Crystal; Symmetry; System; Method; Remark; Formation energy [eV/atom]; experiment
ordered GaP₀.₈₇₅Sb₀.₁₂₅; Cm; -; rSCAN; doubtful: it includes the strain energy of another functional's geometry; -0.4; -
ordered Ba₀.₂₅Ca₀.₇₅TiO₃; Im3̄m; -; SevenNet-0 (machine-learned potential); -; -3.1; -
ordered NiGe₀.₅Si₀.₅; Pmc2₁; -; LDA; doubtful: it includes the strain energy of another functional's geometry; -0.4; -
Os1 Pt4; R3̄m; -; r²SCAN; doubtful: it includes the strain energy of another functional's geometry; 0.0; -
TaAsP; C2/m; -; r²SCAN; -; -0.6; -
As2 Cu1 P2 Pd5; Fmm2; -; PET-OMAD-S (machine-learned potential); -; -0.2; -
defect chalcopyrite CdIn₂Te₄; I4̄; -; PET-OMat-S+D3(BJ) (machine-learned potential); -; -0.3; -
Bi1 Cl1 O4 P1 Sb3; Cm; -; PBE; -; -0.9; -
ordered CoNiSi₀.₅Ge₀.₅; Pm; -; PBE; -; -0.3; -
Mo1 Re1 S4; Pmmn; 2D form, 1-layer; rev-vdW-DF2; -; -0.7; -
ordered Hf₀.₅Ti₀.₅Si₂; Amm2; -; r2SCAN+rVV10; doubtful: it includes the strain energy of another functional's geometry; -0.6; -
Au2 Cu1 Sn3; P3̄m1; -; r²SCAN; doubtful: it includes the strain energy of another functional's geometry; -0.1; -
Ge1 O12 Si4 Sn1; C2; -; MACE-MPA-0 (machine-learned potential); -; -2.5; -
Al9 Ba1 Ni2; P6/mmm; -; r²SCAN; doubtful: it includes the strain energy of another functional's geometry; -0.4; -
Al4 As6 Ga1 In1; P3m1; -; PET-MAD-S 1.6+D3(BJ) (machine-learned potential); -; -0.5; -
Ta3Te4S2; -; sheet; PBE; doubtful: it includes the strain energy of another functional's geometry; -0.5; -
N1 S2 Sc3; Immm; -; PBE+D2; doubtful: it includes the strain energy of another functional's geometry; -1.9; -
ordered HgAl₀.₅In₁.₅Se₄; C2; -; PET-OMAD-S (machine-learned potential); -; -0.5; -
ordered Cs₁.₅K₀.₅LiLaCl₆; P4̄m2; -; optB88-vdW; doubtful: it includes the strain energy of another functional's geometry; -2.6; -
As1 Br1 Co1 Zn1; R3m; -; MACE-MPA-0 (machine-learned potential); doubtful: it relaxed to a cell whose proportions differ from the given one's by over 8%; -0.1; -
NaAgSc2Se4; P4/mmm; -; PET-MAD-S 1.6 (machine-learned potential); -; -1.4; -
HfZrSiN4; I212121; -; PBE; -; -1.4; -
As1 Nb2 O8 P1; Pc; -; PBE; doubtful: it includes the strain energy of another functional's geometry; -2.1; -
PdNiSi2; Pmn21; -; PBE+rVV10L; doubtful: it includes the strain energy of another functional's geometry; -0.5; -
ordered In₀.₇₅Ga₀.₂₅Se₀.₅Te₀.₂₅S₀.₂₅; P31m; -; r2SCAN+D4; doubtful: it includes the strain energy of another functional's geometry; -0.6; -
Cd1 In2 Se4; Aem2; -; PET-MAD-S 1.6+D3(BJ) (machine-learned potential); -; -0.7; -
ZrSnS2Se2; P2/m; sheet, 1 layer; r2SCAN+rVV10; doubtful: it includes the strain energy of another functional's geometry; -1.0; -
F6 K2 Ni1; Fm3̄m; -; LDA; -; -2.4; formation enthalpy -2.261 eV per atom (at 298 K, by solution calorimetry)
ordered Cs₀.₇₅K₀.₂₅NaSe; P4̄3m; -; RPBE; doubtful: it includes the strain energy of another functional's geometry; -0.9; -
ordered Si₀.₅Ge₀.₅; C2/c; -; PET-OMAD-S (machine-learned potential); -; 0.1; -
Hg2InGa3Se8; C2; -; PBEsol; -; -0.5; -
In2AlGaSb4; I-42m; -; PET-MAD-S 1.6+D3(BJ) (machine-learned potential); -; -0.2; -